DFT results

| formula | space group | case | theory | remark | result | measured |
|---|---|---|---|---|---|---|
| Ni-Cu-Sn compound Ni3Cu3Sn2 | Pm | - | r²SCAN | - | formation energy -0.06 eV/atom | - |
| ZnCdSSe | P3m1 | +2% equibiaxial strain in (0001) | PBEsol+U | - | theoretical lowest direct band-gap energy E_dir 0.734 eV | Cd0.5Zn0.5S0.5Se0.5 (wurtzite, P63mc): band gap = 2.45 eV (film, 300 K, optical transmission) |
| sodium iron oxide (NaFeO2) | C2/m | - | GGA-PBEsol | - | lattice parameter along the a axis 5.312 Å; lattice parameter b 2.972 Å; lattice constant c 5.608 Å; crystal density 4.388 g/cc; avg. NN distance rNN 2.102 Å; lattice angle β of the conventional cell 108.6 degrees | NaFeO2 (phase not stated): density = 4.05 g/cm³ |
| Al3GaS6 | R3 | +0.75% uniaxial strain along [0001] | GGA-PBEsol | - | volume 17.4 Å³/atom | - |
| Ti3Mo3SiGe2 | P-62m | - | PET-OMat-S (machine-learned potential) | - | C44 76.22 GPa | - |
| NaCl-type LiH | - | +0.8% axial strain in the [111] direction | TPSS | - | theoretical lowest direct band-gap energy E_dir 3.463 eV | - |
| IrRh | P4/mmm | -2.25% biaxial strain in the (001) plane | GGA-PBE | - | volume 13.9 Å³/atom | - |
| scandium aluminum oxide (ScAlO3) | Cm | -2.4% axial strain in the [100] direction | r²SCAN | doubtful | reciprocal of the direction-averaged inverse hole effective mass 1.536 mₑ | - |